First-principles data

1. Pb3Sn3S3TeSe2 [Cm]: SevenNet-0 (machine-learned potential) heat of formation -0.5 eV atom⁻¹
2. MgLa2TiO6 [P21/c], (010) surface, 8.5 Å film: PBE E_vac − E_CBM 2.7 eV
3. NaInTe2 [I4/mcm]: PET-OMAD-S (machine-learned potential) volume per atom 30 A^3/atom [measured: volume 31.53 Å³/atom (diffraction)]
4. ordered In0.5Ga0.5S0.5Se0.5 [Cm], 2D sheet, 2 monolayers: PBE+D3(BJ) (remark: doubtful) E_vac − E_CBM 4.2 eV
5. AuCu3Sn4 [C2/m], Li dopant on an Au site, 1 out of 4: PBE cell parameter a 12.74 Å, lattice constant b 4.251 Å, c lattice constant 7.341 Å, average nearest-neighbor distance at the 8-coordinate dopant site 2.748 Å, relative variation of the volume per atom -0.769 %
6. silver indium telluride (AgInTe2) [R3m], (11-20) surface, 7.0 Å thick film: WC ionization potential (IP) 4.9 eV
7. SnSi3 [Cmcm], neutral F interstitial, 32-atom cell: r2SCAN largest host-atom relaxation distance 0.950 Å
8. CaGa2P2 [P63/mmc], neutral P monovacancy, simulation box of 30 atoms: PBE (remark: doubtful: the moment doesn't fit the electron count, so bands are partly filled on this k-mesh) computed energy gap between occupied and unoccupied states 0.000 eV
9. NbZrS2Te2 [P2/m]: r2SCAN+D3(BJ) cell parameter a 6.313 Å, lattice constant b 3.612 Å, c lattice constant 6.518 Å, volumetric mass density 5.654 g/cm3, average nearest-neighbor distance 2.609 Å, interaxial angle β in the conventional cell 95.83 degrees
10. CuAu-ordered Ga2AsP [P-4m2]: HSE06 computed bandgap energy 1.7 eV [measured: Ga2AsP (alloy, F-43m): band gap 2.0 eV (300 K)]
11. ordered Hf0.25Ti0.75O2 [Cm], Nb dopant on a Ti site (site 1 of 3), 1 out of 9: PBEsol cell parameter a 10.54 Å, lattice constant b 3.854 Å, c lattice constant 7.674 Å, average nearest-neighbor distance at the 6-coordinate dopant site 1.990 Å, relative variation of the volume per atom 1.003 %
12. phenacite-type germanium nitride, (0001) surface, 7.8 Å thick film: PBEsol ionization potential (IP) 6.0 eV
13. Cd3SSeTe [Imm2], (0 1 0) surface, 4.4 Å thick film: HSE06@PBE ionization potential (IP) 5.9 eV
14. ScCu3In2O6 [C2/m], N substituting for O (site 1 of 2), 1 in 18: HSE06 computed maximum gap around the Fermi energy 1.798 eV, computed energy gap between occupied and unoccupied states 0.298 eV, net μ_spin per cell 1 Bohr magnetons, highest spin moment of any atom 0.445 Bohr magnetons
15. antifluorite lithium sulfide, (1 1 1) surface, 13.2 Å thick film: HSE03 computed minimum direct energy gap 4.200 eV
16. ordered Sc0.6Al0.4N [I4/mmm]: r2SCAN volume per atom 10 A^3/atom